Computed values

[DFT-HSE06] Mn5Fe (space group P-62m, hexagonal), +3.38% shear deformation between [11-20] and [1-100]: DOS within ~0.2 eV of EF = 0.797 states/eV per atom, energy difference ΔE with respect to the unstrained lattice = 2.278 meV atom⁻¹, shearing stress (τ) = 2.858 GPa
[mBJ] K6OTe2 (space group P-3m1): me* = 0.39 m_0
[PET-OMAD-S (machine-learned potential)] In4GaNAs4 (space group I-4): bulk elastic modulus = 65 GPa
[DFT-PBEsol] SrCaSb4 (space group P-1, triclinic), (001) plane strained biaxially by +1%: atomic volume = 29 Å^3/atom
[DFT-r2SCAN] Cs2MgBrClI2 (space group Immm, orthorhombic): atomic volume = 39 Å^3/atom
[PBEsol+SOC] ScNaS2 (space group R-3m), on the lattice of ScInS2: theoretical band gap = 1.5 eV
[DFT-HSE06] CeZrPd2Sb2 (space group C2/m, monoclinic), [11-20] axis strained by +3%, remaining dimensions unchanged: theoretical band gap = 0.0 eV
[DFT-HSE06] ZnInAl3 (space group Cm, monoclinic): E_f = 0.1 eV per atom
[DFT (LDA)] As4S3O (space group P1), +1.5% biaxial strain in the (001) plane: atomic volume = 20 Å^3/atom
[SG4] Zn3Ga2Se6 (space group R3, rhombohedral), under uniaxial strain of +2% in the [0001] direction: energy difference ΔE with respect to the unstrained lattice = 2.488 meV atom⁻¹, stress along the uniaxial loading direction (positive for tension) = 1.818 GPa
[MACE-MPA-0 (machine-learned potential)] Rb4AuI3 (space group Cmmm, orthorhombic): atomic volume = 49 Å^3/atom
[TPSS] VO (space group R-3m, rhombohedral): atomic volume = 9 Å^3/atom [expt.: VO (Fm-3m): volume = 8.74 Å³/atom (diffraction)]
[HISS] WSCl4 (space group P-1, triclinic), under 1 GPa pressure: theoretical minimum direct energy gap = 3.120 eV
[optPBE-vdW] Hf2S (space group P6_3/mmc, hexagonal) (remark: doubtful): DOS within ~0.2 eV of EF = 0.483 states/eV per atom
[DFT-PBEsol] Ba2LuAsO6 (space group Fm-3m, cubic): me* = 0.37 m_0
[GW (G0W0@r2SCAN)] BSe (space group R3m, rhombohedral): theoretical band gap = 2.9 eV
[r2SCAN+rVV10] MoWSe2Te2 (space group P3m1, trigonal): atomic volume = 23 Å^3/atom
[DFT-r2SCAN] K2NiF4-type Ca2SiO4: lattice constant a = 3.566 Å, lattice constant c = 11.64 Å, ρ = 3.864 g/cm^3, average nearest-neighbour interatomic distance = 1.941 Å, smallest first-neighbour distance of oxygen = 1.783 Å, largest O–ligand distance in the first coordination shell = 1.808 Å [expt.: a = 3.564, c = 11.66 Å (K2NiF4 type, synthesized at 22-26 GPa, powder X-ray diffraction); Ca2SiO4 (monoclinic (belite), P21/c): density = 3.28 g/cm³]
[DFT-HSE06] PbTe (space group P6_3/mmc, hexagonal): theoretical minimum direct energy gap = 0.498 eV [expt.: PbTe (rocksalt, Fm-3m): smallest direct gap = 0.32 eV (300 K)]
[DFT-PBEsol] thortveitite-type In2Ge2O7 (space group C2/m, monoclinic), +2.4% shear deformation between [100] and [010] (remark: without LO-TO splitting): maximum zone-center phonon frequency (no LO-TO splitting) = 979 1/cm
[DFT-r2SCAN] ZrAg5O3 (space group P31m, trigonal): atomic volume = 15 Å^3/atom
[DFT-PBEsol] La2TiTe (space group R-3m, rhombohedral), lattice fixed to that of La2IrTe (remark: without LO-TO splitting): maximum zone-center phonon frequency (no LO-TO splitting) = 162 1/cm
[r2SCAN+D3(BJ)-ATM] KAsF4 (space group C2, monoclinic), (001) plane strained biaxially by +1.5%: low-frequency dielectric constant = 6
[DFT-PBEsol] InAl3P3As (space group Pmm2, orthorhombic): isotropic shear modulus μ (Hill approximation) = 40.20 GPa, E_Hill = 102.9 GPa, Hill-averaged Poisson ratio = 0.280, calculated Vickers hardness (empirical relation) = 6.071 GPa, longitudinal sound speed in the polycrystalline material = 6.222 km/s
[DFT-r2SCAN] Ru2Ga2Ge (space group P-3m1, trigonal): DOS within ~0.2 eV of EF = 0.474 states/eV per atom, isotropically averaged Drude plasma energy = 5.085 eV, ħω_p,ab = 5.407 eV, ħω_p,c = 4.371 eV, direction-averaged ρλ = 11.50 10⁻¹⁶ Ω m², ρλ perpendicular to the c-axis = 10.51 10⁻¹⁶ Ω m²
[DFT-HSE06] CaLaRu2Sn2 (space group P4mm, tetragonal) (remark: without LO-TO splitting): maximum zone-center phonon frequency (no LO-TO splitting) = 224 1/cm
[r2SCAN+D3(BJ)] ZrS2 (space group P6_3mc, hexagonal), under uniaxial strain of +1% in the [11-20] direction: lowest ω_opt(Γ) (< 0 if imaginary) = 23.48 1/cm
[MACE-MPA-0 (machine-learned potential)] Al2In2BiAsSb2 (space group Fmm2, orthorhombic) (remark: without LO-TO splitting): maximum zone-center phonon frequency (no LO-TO splitting) = 289 1/cm
[RPA@r2SCAN] NiGaSn (space group F-43m): E_f = -0.3 eV per atom
[GFN1-xTB (tight binding)] rock-salt InN (space group Fm-3m), +6.75% shear strain between [110] and [001]: energy difference ΔE with respect to the unstrained lattice = 10.31 meV atom⁻¹, shearing stress (τ) = 3.410 GPa
[DFT-HSE06] AlB3As4 (space group R3m, rhombohedral), under 10 GPa pressure (remark: doubtful): theoretical band gap = 0.3 eV
[HSE06+BSE] Ga2TaNbO8 (space group Cm, monoclinic): exciton binding energy (lowest direct state) = 1.113 eV, lowest optically allowed excitonic transition energy = 4.646 eV, refractive index at 589 nm including excitonic effects = 2.119